| formula | symmetry | case | method | remark | result | observed |
|---|---|---|---|---|---|---|
| hexagonal close-packed Pd | - | - | DFT (PBE) | - | lowest zone-center optical phonon frequency (negative if imaginary) 64.43 cm^-1 | - |
| Fe3 O5 | Amm2 | +1.5% shear, axes [010] and [100] | DFT (PBE) | - | net magnetization 0.81 μB per atom | - |
| Al2 Mo1 | P4/mmm | under biaxial strain of +0.75% in the (001) plane | DFT (PBE) | - | lowest zone-center optical phonon frequency (negative if imaginary) 154.4 cm^-1 | - |
| In1 O6 Sc3 | Cm | - | MACE-MPA-0 (machine-learned potential) | - | V/N 12.7 Å³ per atom | - |
| Hf1 N1 | P63/mmc | under biaxial strain of -3% in the (0001) plane | DFT (PBE) | - | unit-cell edge length a 3.056 Å; cell length c 5.527 Å; density 14.30 g/cm^3; average nearest-neighbor distance 2.241 Å; distance from hafnium to the closest atom in its first coordination shell 2.241 Å; longest Hf–neighbour distance in the first coordination sphere 2.241 Å | unstrained Hf1 N1 (Fm-3m): density = 14.1 g/cm³ |
| Na1 Pb3 | P4/mmm | - | SCAN | - | DOS within ~0.4 eV of E_F 0.401 states/eV per atom | - |
| Cd1 Mg1 Te4 Zn2 | Cm | under biaxial strain of -1.5% in the (001) plane | DFT (PBEsol) | - | E_strained − E_unstrained 2.862 meV per atom; mean in-plane stress σ_∥ (positive = tensile) -0.953 GPa | - |
| Lu1 O4 Ta1 | P-4m2 | - | DFT (PBE) | without LO-TO splitting | highest optical phonon frequency at Γ 648 cm^-1 | - |
| Co1 Cr1 Fe1 Si1 | F-43m | - | DFT (PBEsol) | doubtful | net magnetization 0.66 μB per atom | Co1 Cr1 Fe1 Si1 (alloy, Fm-3m): saturation moment per atom = 0.705 μB (saturation magnetization) |
| As3 Ga4 In4 Sb5 | Pmm2 | - | PET-OMat-S (machine-learned potential) | - | E_form -0.15 eV/atom | - |
| 2H-Ag | - | - | DFT (PBE) | - | V/N 18.0 Å³ per atom | volume = 17.81 Å³/atom (diffraction) |
| CsPbBrCl2 | P4/mmm | - | PET-OMat-S (machine-learned potential) | without LO-TO splitting | highest optical phonon frequency at Γ 103 cm^-1 | - |
| C1 Mo1 N1 Nb1 | R3m | at p = 12 GPa | MACE-MPA-0 (machine-learned potential) | - | V/N 10.3 Å³ per atom | - |
| CuSnO2 | P4mm | - | PBE+D3(BJ) | - | average nearest-neighbor distance 2.032 Å; unit-cell edge length a 3.847 Å; ⟨d⟩ from the Cu site to its 4 NNs 1.955 Å | - |
| K1 Lu1 O6 Sn2 | P4/mmm | - | DFT (PBEsol) | - | V/N 12.9 Å³ per atom | - |
| Mo2 Nb1 Re1 S8 | P-6m2 | under biaxial strain of -0.75% in the (0001) plane | PBE+D3(BJ) | - | DOS within ~0.4 eV of E_F 0.400 states/eV per atom; near-E_F spin polarization 8.63 %; maximum site-projected spin moment 0.311 Bohr magnetons; E_strained − E_unstrained 1.733 meV per atom; mean in-plane stress σ_∥ (positive = tensile) -1.688 GPa | - |